Calculated properties

Formula	Symmetry	Case	Functional	Remark	Result	lab value
tetragonal CoNi3Si8 (cobalt nickel silicide)	I4/mmm	-	r2SCAN	-	magnetic moment 0.00 μB per atom	-
trigonal CuGeSbTe	P3m1	-	r2SCAN+rVV10	-	bulk modulus 59 GPa	-
orthorhombic intermetallic Ag2AuSn	Pmmn	-	PBEsol	-	shear modulus 24 GPa; Young's modulus 67 GPa	-
monoclinic intermetallic SrMg6Zn3	P2_1/m	-	r2SCAN	-	magnetic moment 0.00 μB per atom	-
rhombohedral Y7H2O7F5	R3	-	r2SCAN+U, at the ground state's structure	-	estimated depth of Ce³⁺'s 5d level below the conduction band 1.17 eV	-
monoclinic FeNiB (iron nickel boride)	C2	-	r2SCAN	the magnetic order is undecided	magnetic moment 0.84 μB per atom	-
trigonal intermetallic TiCoRu2Al2	P3m1	-	r2SCAN	-	formation energy -0.73 eV per atom	-
Ca3Al2As4	Pnnm	-	HSE06	-	theoretical band gap 1.41 eV	-
hexagonal LaZn3N3 (lanthanum zinc nitride)	P6_3/mmc	(10-10) slab	r2SCAN	-	ionization energy 3.51 eV	-
monoclinic WMoO6 (tungsten molybdenum oxide)	P2_1/m	-	HSE06	-	theoretical least direct gap 3.36 eV; theoretical band gap with spin-orbit coupling 2.89 eV	-
GdBO3	C2/c	-	r2SCAN	-	shear modulus 95 GPa; Young's modulus 241 GPa	-
triclinic Pd8AsS7	P1	-	r2SCAN	-	volume 17.6 Å³ per atom	-
monoclinic La2TiIrO6 (lanthanum titanium iridium oxide)	P2_1/c	-	r2SCAN	-	magnetic moment 0.00 μB per atom	-
triclinic La7TbBi7IO32	P1	-	r2SCAN	-	bulk modulus 118 GPa	-
triclinic Li3Zn2Be2Al3S10	P1	-	r2SCAN	-	formation energy -1.31 eV per atom	-
Ba2Ti13O22	Cc	-	r2SCAN+U	-	volume 11.6 Å³ per atom	Ba2Ti13O22 (Cmce): volume = 11.20 Å³/atom (diffraction)
triclinic CsPd14AgBS2	P1	(001) slab	RPBE	-	surface energy 0.21 J/m²	-
Cs2ZrTe3O12	R-3m	-	r2SCAN	-	mean surface energy of the equilibrium shape 1.06 J/m²; flatness of the equilibrium shape 1; formation energy of a 5 nm particle -1.649 eV per atom	-
orthorhombic Nd2SeS2	Pnma	-	r2SCAN+rVV10	4f moments left out	magnetic moment 0.00 μB per atom	-
trigonal Cu2S3 (copper sulfide)	P3m1	(01-11) slab	r2SCAN	-	surface energy 0.34 J/m²	-
hexagonal Ca2TeSe	P6_3/mmc	-	r2SCAN+rVV10	-	shear modulus 31 GPa; Young's modulus 77 GPa	-
orthorhombic Mg9Sb2AsN3	Cmmm	-	r2SCAN+rVV10	-	volume 15.8 Å³ per atom	-
monoclinic CsTlZnB2O5	P2_1/c	-	r2SCAN	-	theoretical band gap 3.73 eV	-
orthorhombic HgCdTa2O7 (mercury cadmium tantalum oxide)	Imma	-	HSE06	-	theoretical band gap 2.72 eV	-
orthorhombic BiScS3 (bismuth scandium sulfide)	Fddd	-	r2SCAN+rVV10	-	density 4.63 g/cm³; energy above competing phases 35 meV/atom; cohesive energy 4.50 eV/atom	-
tetragonal ZrSiBi	P4/nmm	-	r2SCAN+rVV10	-	volume 21.4 Å³ per atom	-
Ni2Pd3Te5Se5	Cm	(201) surface, no spin	r2SCAN+rVV10	-	surface energy 0.47 J/m²	-
orthorhombic La3SbN2	Cmcm	-	r2SCAN	-	volume 25.5 Å³ per atom	-
NbWC2	P63/mmc	-	r2SCAN	-	volume 10.8 Å³ per atom	-
orthorhombic Ba2CrS4 (barium chromium sulfide)	Pnma	-	r2SCAN	-	bulk modulus 37 GPa	-
triclinic TiSn4O10 (titanium tin oxide)	P-1	-	r2SCAN	-	bulk modulus 212 GPa	-
cubic K7LiSi8 (potassium lithium silicide)	Pa-3	-	r2SCAN	-	magnetic moment 0.00 μB per atom	-